DFT results

formula & symmetry & experimental value & theory & result \\
\hline
tetragonal ordered Na0.5Li0.5Cl & No. 123 & - & r2SCAN meta-GGA & convex hull distance ΔE_hull 34 meV/atom; atomization energy per atom 3.36 eV atom⁻¹; density 2.13 g/cc \\
AlB2-type HfB2 & P6/mmm & volume 9.90 Å³/atom (diffraction) & r2SCAN meta-GGA & mean atomic volume 9.9 Å3/atom \\
monoclinic Hf2Cu & No. 12 & - & r2SCAN meta-GGA & reflectance at a wavelength of 450 nm 49 %; reflectance at a wavelength of 550 nm 57 %; reflectance at a wavelength of 633 nm 59 %; reflectance at a wavelength of 650 nm 59 % \\
hexagonal NiAuS2 & No. 194 & - & r2SCAN meta-GGA & Ni-3d N(EF) per eV per Ni atom 0.46; Au-5d N(EF) per eV per Au atom 0.11; S-3p N(EF) per eV per S atom 0.38 \\
monoclinic Li3BaSb2 & No. 12 & - & r2SCAN+rVV10 & convex hull distance ΔE_hull 18 meV/atom; atomization energy per atom 3.03 eV atom⁻¹; density 4.33 g/cc; ΔEf with SOC -0.917 eV atom⁻¹ \\
monoclinic CuAg2Zn3 & No. 12 & - & r2SCAN meta-GGA & average volume of copper atoms by Bader partitioning 13.3 Å^3; average volume of silver atoms by Bader partitioning 16.9 Å^3; average volume of zinc atoms by Bader partitioning 13.7 Å^3 \\
orthorhombic Al2TiBr8 & No. 58 & - & r2SCAN+U+rVV10 shifted to the HSE06 gap & direct absorption edge (α = 1 μm⁻¹) 4.25 eV; calculated excess of the optical onset over the energy gap 1.20 eV; direct absorption edge (α = 10 μm⁻¹) 5.61 eV; 589 nm absorption coefficient due to k-conserving transitions 0.00 per μm; η_max of an ideal 0.5 μm thick solar cell (direct transitions only) 0.1 % \\
triclinic C11H8O4 & No. 2 & - & r2SCAN+rVV10 & elastic tensor component C11 16.1 GPa; elastic tensor component C12 12.0 GPa; elastic tensor component C13 6.8 GPa; elastic tensor component C22 19.1 GPa; elastic tensor component C23 12.2 GPa; elastic tensor component C33 28.4 GPa \\
tetragonal RhZnSn4 & No. 140 & - & r2SCAN meta-GGA & unscreened Drude plasma energy 4.45 eV; minimum unscreened plasma energy over polarizations 3.54 eV; energy of the lowest plasmon mode 13.62 eV; quasi-static Q_LSPR (−ε1/ε2) at 633 nm 0.03; percentage of solar radiation absorbed by an opaque slab 34 %; VLT (10 nm film) 13 % \\
CrZr6I12 & R-3 & - & r2SCAN with spin–orbit coupling & r2SCAN band gap with spin-orbit coupling 1.05 eV \\
tetragonal Ca2Pd4ZnSb3 & No. 115 & - & r2SCAN meta-GGA & Pd–Sb nearest-neighbor distance 2.58 Å; Pd–Zn nearest-neighbor distance 2.60 Å; Ca–Sb nearest-neighbor distance 3.37 Å \\
rhombohedral Li2MgNiF6 & No. 146 & - & r2SCAN+U & effective density of states for holes at T = 300 K 1.9e+21 per cm³; valence-band separation Ev1 − Ev2 within the VBM spin channel 0.00 eV; energy offset to the valence-band maximum of the other spin channel 0.24 eV \\
hexagonal Cr4GaC2As & No. 187 & - & r2SCAN meta-GGA & 3d orbital population per Cr atom (occupied states) 5.0; centre of gravity of the occupied Cr 3d states with respect to the Fermi energy -2.57 eV; 4s orbital population per Ga atom (occupied states) 1.2; centre of gravity of the occupied Ga 4s states with respect to the Fermi energy -6.28 eV; 4p orbital population per Ga atom (occupied states) 2.1; centre of gravity of the occupied Ga 4p states with respect to the Fermi energy -3.16 eV \\
CoNiRh & P21/m & - & r2SCAN meta-GGA & μ_0M_s 1.19 T; spin polarization at the Fermi level -61 % \\
triclinic C11H10ClN3O & No. 2 & - & r2SCAN+rVV10 & Cl quadrupolar coupling constant CQ (absolute value) 68.9 MHz; maximum chlorine nuclear quadrupole resonance (NQR) frequency 34.5 MHz \\
BaCa2CuF8 & P-1 & - & r2SCAN+U & Ca quadrupolar coupling constant CQ (absolute value) 1.79 MHz; maximum calcium nuclear quadrupole resonance (NQR) frequency 0.362 MHz; principal component of the electric field gradient at the copper site -15.1 ×10²¹ V/m²; electric field gradient asymmetry η at the copper nucleus 0.06; Cu quadrupolar coupling constant CQ (absolute value) 80.1 MHz; maximum copper nuclear quadrupole resonance (NQR) frequency 40.1 MHz \\
cubic Hg2Nb2O7 & No. 227 & band gap 1.8 eV (n-type electrode) & GW (G₀W₀@r2SCAN) & calculated minimum vertical gap between the valence and conduction bands 2.38 eV; quasiparticle weight at the valence band maximum 0.73; quasiparticle renormalization factor Z at the CBM 0.81; calculated band gap in the presence of spin-orbit coupling 1.78 eV; calculated lowest direct energy gap with spin–orbit effects 2.34 eV \\
monoclinic RhAsP & No. 4 & - & r2SCAN shifted to the HSE06 gap & calculated excess of the optical onset over the energy gap 0.23 eV; direct absorption edge (α = 10 μm⁻¹) 1.38 eV; 589 nm absorption coefficient due to k-conserving transitions 32 per μm; η_max of an ideal 0.5 μm thick solar cell (direct transitions only) 23.2 % \\
C12H17PS3 & P21 & - & r2SCAN+rVV10 shifted to the HSE06 gap & nb(589 nm) 1.75; refractive index for 589 nm light polarised at an angle of 32° to the a-axis 1.86; index of refraction at 589 nm for light polarized 22° from the c-axis 1.89 \\
Cs6Au5Br & C2/m & - & r2SCAN meta-GGA & formation energy -0.59 eV atom⁻¹ \\
Sc6CuGa5 & Cmmm & - & r2SCAN meta-GGA & 3d orbital population per Sc atom (occupied states) 1.9; centre of gravity of the occupied Sc 3d states with respect to the Fermi energy -1.90 eV; 3d orbital population per Cu atom (occupied states) 9.7; centre of gravity of the occupied Cu 3d states with respect to the Fermi energy -3.12 eV; 4s orbital population per Ga atom (occupied states) 1.2; centre of gravity of the occupied Ga 4s states with respect to the Fermi energy -6.69 eV \\
triclinic C12H12N2 & No. 2 & - & HSE06 hybrid DFT & calculated band-gap energy 3.95 eV \\
triclinic C13H15N2O5PS & No. 2 & - & r2SCAN+rVV10 shifted to the HSE06 gap & refractive index for 589 nm light polarised at an angle of 25° to the a-axis 1.60; index of refraction at 589 nm for light polarized 39° from the c-axis 1.86; refractive index at 589 nm for light polarized at 30° to b 1.93 \\
Mn2FeSi & Pmmm & - & r2SCAN meta-GGA & CIE 1976 lightness 81; CIELAB red-green coordinate a* -2; yellowness (b*) 4; C* (CIELAB color) 5 \\